When Hf$_{3}$Ti$_{3}$NiSb$_{2}$ (P-62m) is calculated with r2SCAN, the resistivity × MFP, worst axis is 51.9 ×10⁻¹⁶ Ω m². We ran r2SCAN on La2Ir4Ga3Ge (P-4m2) and found that its mean La Bader volume is 20.5 Å3, its mean Ir Bader volume is 23.3 Å3, its mean Ga Bader volume is 13.2 Å3 and its mean Ge Bader volume is 15.5 Å3. We ran HSE06 on La$_{2}$SeS$_{2}$ (Cmc2$_{1}$) and found that its calculated smallest direct gap is 1.68 eV and its calculated energy gap including spin-orbit interaction is 1.30 eV. When GdAs (Fm-3m) is calculated with r2SCAN+rVV10, the average volume per atom is 25.2 Å3/atom. Experiment gives it a volume of 25.08 Å³/atom (diffraction). We ran r2SCAN+U on cobalt pyrophosphate (C2/c) and found that its m$_{h}$* along b is 4.8 mₑ, its hole effective mass at 2 degrees from the direction perpendicular to the bc plane is 6.8 mₑ and its m$_{h}$ at 2° to [001] is 11 mₑ. When orthorhombic osmium diboride is calculated with r2SCAN, the single-crystal elastic constant C44 is 190 GPa, the single-crystal elastic constant C55 is 87.1 GPa and the single-crystal elastic constant C66 is 207 GPa. When C$_{2}$H$_{6}$N$_{4}$S (P-1) is calculated with r2SCAN+rVV10, the effective hole mass along a direction 22 degrees from the crystallographic b axis is 4.6 mₑ, the hole mass along an axis tilted 12° from [01−1] is 8.4 mₑ and the hole effective mass at 9 degrees from the direction perpendicular to the bc plane is 24 mₑ. We ran r2SCAN+rVV10 on magnesium gallium selenide (R-3m) and found that its average volume per atom is 24.0 Å3/atom. When Sr$_{2}$Pt$_{3}$Ga$_{4}$Al (P-4m2) is calculated with r2SCAN, the ε″ (interband, 3 eV) is 6.7 and the ε″ (interband, 5 eV) is 5.9. When the cesium zinc uranium chloride CsZn2UCl8 (R-3) is calculated with r2SCAN+U, the magnitude of the U spin magnetic moment with spin-orbit coupling is 2.62 Bohr magnetons and the total spin magnetic moment with spin-orbit coupling is 2.90 μB per formula unit. We ran r2SCAN on In4Ga4Sn (I4/mmm) and found that its number of electrons in occupied 5s states per In atom is 1.2, its normalized first moment of the occupied In 5s projected density of states about E$_{F}$ is -4.67 eV, its number of electrons in occupied 5p states per In atom is 1.7, its normalized first moment of the occupied In 5p projected density of states about E$_{F}$ is -4.06 eV, its number of electrons in occupied 4s states per Ga atom is 1.3 and its normalized first moment of the occupied Ga 4s projected density of states about E$_{F}$ is -5.10 eV. We ran r2SCAN on Ho$_{2}$NiGe$_{6}$ (Amm2) and found that its mean Ho Bader volume is 16.2 Å3, its mean Ni Bader volume is 13.9 Å3 and its mean Ge Bader volume is 20.5 Å3. When Hf$_{3}$Zn$_{5}$ (Cmcm) is calculated with r2SCAN, the ε″ (interband, 3 eV) is 11 and the ε″ (interband, 5 eV) is 8.5. We ran r2SCAN on Co$_{4}$Ni$_{8}$Pt (C2/m) and found that its net spin moment is 1.06 μB per atom. When ScV$_{2}$Pt$_{9}$ (P4/mmm) is calculated with r2SCAN, the scandium 3d density of states at the Fermi energy per eV per scandium atom is 0.12, the vanadium 3d density of states at the Fermi energy per eV per vanadium atom is 1.74 and the platinum 5d density of states at the Fermi energy per eV per platinum atom is 0.72. We ran r2SCAN on Sm$_{3}$WO$_{6}$(BO$_{3}$) (P6$_{3}$) and found that its closest B–O contact distance is 1.37 Å, its closest W–O contact distance is 1.87 Å and its closest Sm–O contact distance is 2.31 Å.